hybrid DFT (HSE06) run on Au2GaAlSe4 (space group I-42m) finished: calculated smallest direct gap = 0.391 eV
HSE06+D3(BJ) run on AlSe (space group R3̄m) finished: calculated smallest direct gap = 2.959 eV
rVV10 run on ordered CdS₀.₇₅Te₀.₂₅ (space group Cm) finished: calculated smallest direct gap = 0.172 eV
M11 run on yavapaiite-type BaGeP2O8 (space group C2/m) finished: calculated smallest direct gap = 12.02 eV
DFT-PBEsol run on GaAlN2 (space group R-3m) finished: calculated smallest direct gap = 2.456 eV
hybrid DFT (HSE06) run on anticotunnite Li₂O, +0.5% uniaxial strain parallel to [010] finished: calculated smallest direct gap = 7.459 eV
GW (G0W0 from r2SCAN) run on AgGaSSe (space group I2₁2₁2₁) finished: calculated smallest direct gap = 1.886 eV; vs experimental value: AgGaSSe (alloy, I-42d): band gap 2.33 eV (nanostructure, UV-vis absorption edge extrapolation)
r2SCAN+rVV10 run on Ba2ICl3 (space group Cm) finished: calculated smallest direct gap = 4.662 eV
hybrid DFT (HSE06) run on LaScF₆ (space group Fm3̄m), cell parameters taken from LaGaF₆ finished: calculated smallest direct gap = 9.556 eV
HLE16 run on LiMg₂NTe (space group P4/mmm) finished: calculated smallest direct gap = 1.396 eV
hybrid DFT (HSE06) run on BeCu₂SiS₄ (space group I4̄2m), +1% (100) biaxial strain finished: calculated smallest direct gap = 2.841 eV
rev-vdW-DF2 run on NaLa₂TaO₆ (space group P2₁/c), ε = +3% along [100], all other strain components zero finished: calculated smallest direct gap = 4.374 eV
MGGAC run on SnPtS₄ (space group Imma), cell parameters taken from SnPtSe₄ finished: calculated smallest direct gap = 1.812 eV
evGW0@r2SCAN run on CsPbBr₃ (space group R3̄c), -1.5% (0001) biaxial strain finished: calculated smallest direct gap = 3.260 eV
HSE03 run on ordered In₀.₅Al₀.₅N (space group Pmc2₁) finished: calculated smallest direct gap = 2.295 eV; vs experimental value: In0.5Al0.5N (alloy, wurtzite, P63mc): optical gap 2.56 eV (film, sputtered on sapphire, degenerate n-type 10^20-10^21 cm-3, Burstein-Moss shifted)
DFT-PBEsol run on ZrSnO₄ (space group P2₁/c) finished: calculated smallest direct gap = 2.611 eV